Computed values

When the rubidium potassium nickel fluoride Rb2KNiF5 [P4/mbm] is calculated with r²SCAN, the magnetic moment is 0.22 μB/atom.
We ran WC on NaSbSeTe [R3m] and found that its calculated smallest direct gap is 1.133 eV.
We ran PET-OMAD-S (machine-learned potential) on antifluorite Mg2Sn [Fm-3m] (remark: without LO-TO splitting) and found that its highest zone-center phonon is 211 cm-1. In the lab, it shows a highest zone-centre phonon of 221 cm⁻¹ (antifluorite, ceramic, 300 K, Raman spectroscopy).
We ran HSE06@PBE on the sodium silver telluride Na5AgTe3 [P-62m] and found that its calculated smallest direct gap is 1.381 eV.